formula & space group & system & theory & remark & result & measured \\
\hline
Na2CdGeSe4 & I-4 & - & DD-RSH-CAM & - & computed band gap E$_{g}$ 3.19 eV & - \\
Ta3C2P & P63/mmc & - & revTPSS & - & density of states within about 0.4 eV of the Fermi energy 0.355 states/eV per atom & - \\
trigonal CoNiW$_{2}$P$_{4}$ & P-3m1 & - & HSE06 hybrid DFT & - & density of states within about 0.2 eV of the Fermi energy 0.237 states/eV per atom & - \\
orthorhombic Ba$_{2}$Ag$_{2}$Al & Immm & - & HSE06 hybrid DFT & - & computed band gap E$_{g}$ 0.00 eV & - \\
tetragonal Ti$_{3}$FeAl$_{4}$ & P4/mmm & at the lattice parameters of Mn$_{3}$FeAl$_{4}$ & DFT (PBEsol) & without LO-TO splitting & highest Γ-point phonon frequency 511 cm-1 & - \\
tetragonal HgSnSe$_{2}$ & P4/mmm & - & DFT (PBEsol) & - & bulk modulus 63 GPa & - \\
tetragonal Na$_{3}$BiS$_{4}$ & I-42m & at the lattice parameters of Ag$_{3}$BiS$_{4}$ & mBEEF & - & computed direct band gap 1.835 eV & - \\
NiAu2Si & I-4m2 & - & vdW-DF-cx & - & density of states within about 0.2 eV of the Fermi energy 0.499 states/eV per atom; ⟨v$_{F}$⟩ 4.241 10⁵ m/s & - \\
orthorhombic La$_{3}$CuGe$_{3}$ & Imm2 & -2% (001) biaxial strain & DFT (PBEsol) & - & lowest zone-centre optic mode frequency (negative when imaginary) 54.83 cm-1 & - \\
tetragonal InO & I4/mmm & at 4 gigapascals & M06-HF & - & computed direct band gap 8.199 eV & - \\
tetragonal Sc$_{3}$Ir$_{2}$Cu & P4/mmm & - & LAK & - & formation energy from the elements -0.90 eV/atom & - \\
orthorhombic Co$_{4}$Pt$_{2}$Ni$_{2}$Al$_{3}$Si & Fmm2 & - & DFT (PBEsol) & - & cell volume per atom 13.6 Å^3/atom & - \\
tetragonal Tl$_{2}$CuSbS$_{4}$ & I-42m & - & r2SCAN meta-GGA & - & density of states within about 0.2 eV of the Fermi energy 0.137 states/eV per atom & - \\
RuAgBi2O6 & R3 & - & SevenNet-l3i5 (machine-learned potential) & - & Hill shear modulus 16.98 GPa; Hill Young's modulus E$_{H}$ 46.80 GPa; C$_{11}$ 125.3 GPa; C$_{12}$ 103.2 GPa; C$_{13}$ 41.71 GPa; C$_{33}$ 54.73 GPa & - \\
rhombohedral ordered MgS$_{0.5}$Se$_{0.5}$ & R-3m & +0.5% (0001) biaxial strain & GW (G₀W₀@PBE) & - & computed band gap E$_{g}$ 3.29 eV & - \\
rhombohedral ordered Hg$_{0.2}$Cd$_{0.8}$S$_{0.4}$Se$_{0.6}$ & R3m & - & DFT (PBEsol) & - & formation energy from the elements -0.51 eV/atom & - \\
SnSi13 & R3m & - & r2SCAN+rVV10 & - & formation energy from the elements 0.05 eV/atom & - \\
Fe8Co2GaSn & I4/mmm & - & r2SCAN meta-GGA & - & cell volume per atom 12.5 Å^3/atom & - \\
Bi2VSbO8 & I-4 & - & r2SCAN meta-GGA & doubtful: two programs disagree under PBEsol & static ε$_{r}$ 49.2 & - \\
tetragonal CaCuO$_{2}$ & P4/mmm & uniaxial [110] strain of +1.5%, laterally clamped & DFT (PBEsol) & - & density of states within about 0.2 eV of the Fermi energy 0.179 states/eV per atom; ⟨v$_{F}$⟩ 6.606 10⁵ m/s; strain energy 2.842 meV/atom; applied uniaxial stress (σ > 0 for tension) 5.245 GPa & - \\
orthorhombic ZrRhPdCu & Pmmm & - & HSE06 hybrid DFT & - & polycrystalline shear wave velocity 2.857 km s⁻¹; Debye temperature from elastic constants 385.1 K & - \\
BN & F-43m & +2.25% shear strain between [110] and [001] & r2SCAN meta-GGA & without LO-TO splitting & highest Γ-point phonon frequency 1073 cm-1 & unstrained BN (zinc blende, F-43m): highest zone-centre phonon 1055 cm⁻¹ (UV Raman) \\
Al3In3P4As2 & P3m1 & - & DFT (PBEsol) & doubtful & mean high-frequency relative permittivity 10.36; n$_{∞}$ (orientational average) 3.218 & - \\
orthorhombic SrPtO$_{3}$ & Imma & -1% (100) biaxial strain & DFT (PBEsol) & - & strain energy 2.459 meV/atom; mean in-plane stress σ$_{∥}$ (positive = tensile) -3.222 GPa & - \\